BaWO$_{4}$ (space group P2$_{1}$/m) by DFT-PBEsol => E$_{form}$ -2.65 eV atom⁻¹; vs expt.: BaWO4 (I41/a): formation enthalpy = -407.7 kcal/mol (298 K)
TaNb$_{2}$V$_{2}$N$_{5}$ (space group P3m1) by DFT-PBEsol => min. optical phonon freq. at Γ (imag. as negative) 107.5 1/cm
β-ZrSi (space group Cmcm), +2% equibiaxial strain in (010) by MACE-MPA-0 (machine-learned potential) => average volume per atom 18.2 A^3/atom; vs expt.: unstrained ZrSi (Cmcm): volume = 17.49 Å³/atom (diffraction)
Zr2AgAuZn2 (space group P-6m2), at 2.5 GPa by HISS => average volume per atom 17.5 A^3/atom